With rVV10, we obtain for VNb₂WSe₈ [Pmm2, orthorhombic] a V/N of 22.2 Å3/atom.

Calculations on Cd4La3YPd8 [R-3m] with PET-OMat-S (machine-learned potential) yield a V/N of 21.9 Å3/atom.

Calculations on Ni₅Ge [Cmme, orthorhombic] (ferromagnetic (110) sheets with alternating magnetization) with r2SCAN yield a V/N of 10.9 Å3/atom.

Calculations on LiHf₂N₃ [P3̄m1, trigonal] with BEEF-vdW yield a V/N of 11.6 Å3/atom.

With r2SCAN, we obtain for HfPd₆Al [Cmmm, orthorhombic] (P4/mmm-type ordering) a V/N of 15.2 Å3/atom.

With EAM (force field), we obtain for TaMoNiAl₉ [R3, rhombohedral] (remark: doubtful: it relaxed to a cell whose proportions differ from the given one's by over 8%) a V/N of 16.4 Å3/atom.

Calculations on PbBi₂Te₂Se₂ [P2/m, monoclinic] with GFN1-xTB (tight binding) yield a V/N of 27.9 Å3/atom.

Calculations on La3Cu2Cd4 [C2/m] with PET-MAD-S 1.6 (machine-learned potential) yield a V/N of 23.9 Å3/atom.

Calculations on Pt₅Cu₂Al₇ [Cmmm, orthorhombic] (biaxially strained by -0.8% in the (001) plane) with PET-OMat-S (machine-learned potential) yield a V/N of 14.3 Å3/atom.

With r2SCAN, we obtain for TaNbAs₂ [Imm2, orthorhombic] (biaxially strained by +1.2% in the (001) plane) a V/N of 17.7 Å3/atom.

With PET-OMAD-S+D3(BJ) (machine-learned potential), we obtain for C5H6N2O5 [P-1] (at 2 GPa) a V/N of 8.1 Å3/atom. When C5H6N2O5 (P-1) at ambient pressure is measured, the volume is 9.51 Å³/atom (298 K, diffraction).

Calculations on C₄H₃N₃ [Pc, monoclinic] with HSE06+D3 yield a V/N of 10.9 Å3/atom. In the lab, C4H3N3 (Pc) shows a volume of 10.74 Å³/atom (158 K, diffraction).

With r2SCAN, we obtain for L12 Fe₃Pt [Pm3̄m, cubic] a V/N of 13.1 Å3/atom. Experimentally, Fe3Pt (Pm-3m) has a volume of 14.49 Å³/atom (diffraction).

With r2SCAN, we obtain for SrFeHgGa₂ [P4/mmm, tetragonal] (remark: not the ground state; doubtful) a V/N of 21.6 Å3/atom.

Calculations on Sr2Ca2Sb2Se [I4/mmm] with PBEsol yield a V/N of 33.8 Å3/atom.

With SevenNet-l3i5 (machine-learned potential), we obtain for TaTi₃V₆W₂ [R3̄m, rhombohedral] (R3̄m configuration, 50% heteroatomic pairs) a V/N of 15.6 Å3/atom.

With LDA, we obtain for C16H8Te3 [P212121] a V/N of 12.7 Å3/atom.

With HSE06, we obtain for Mo₄IrRhCu₂ [P4/mmm, tetragonal] a V/N of 14.0 Å3/atom.

With rev-vdW-DF2, we obtain for W2Mo2SeTe7 [P3m1] (+2% uniaxial strain along [1-100]) a V/N of 25.1 Å3/atom.

Calculations on In4SnSe4 [Pa-3] with r2SCAN yield a V/N of 29.9 Å3/atom.

Calculations on YTaGe [P4/nmm, tetragonal] with MACE-MPA-0 (machine-learned potential) yield a V/N of 21.6 Å3/atom.

With LDA, we obtain for MgCu₅S₅Se [P3m1, trigonal] a V/N of 17.9 Å3/atom.

Calculations on NaAg₂VS₃Se [Cm, monoclinic] with r2SCAN yield a V/N of 31.2 Å3/atom.

With PBEsol, we obtain for 4H-Ag [P63/mmc] a V/N of 16.6 Å3/atom. Experimentally, it has a volume of 18.04 Å³/atom (diffraction).

With HSE06, we obtain for Ta₂O₅ [C2/m, monoclinic] (biaxially strained by -1.5% in the (010) plane) a V/N of 17.7 Å3/atom. In the lab, unstrained Ta2O5 (Pmmm) shows a volume of 12.73 Å³/atom (diffraction).

With PBEsol, we obtain for Ba4C2N4Br2ICl [P1] a V/N of 26.1 Å3/atom.

Calculations on C₃H₁₂AlN [R3m, rhombohedral] (P = 3 GPa) with PBEsol+D3(BJ)+SOC yield a V/N of 7.4 Å3/atom.

Calculations on YCo2As2 [I4/mmm] with PET-OMat-S (machine-learned potential) yield a V/N of 15.9 Å3/atom.

With MS1, we obtain for HfAlS2 [R-3m] a V/N of 20.5 Å3/atom.

Calculations on BaHgAsF [P4/nmm, tetragonal] with r2SCAN yield a V/N of 23.4 Å3/atom.

With HSE06, we obtain for Na₂CuBi₃ZrS₈ [C2/m, monoclinic] a V/N of 23.5 Å3/atom.

With MACE-MPA-0 (machine-learned potential), we obtain for UPt₄Sn [F4̄3m, cubic] a V/N of 18.5 Å3/atom.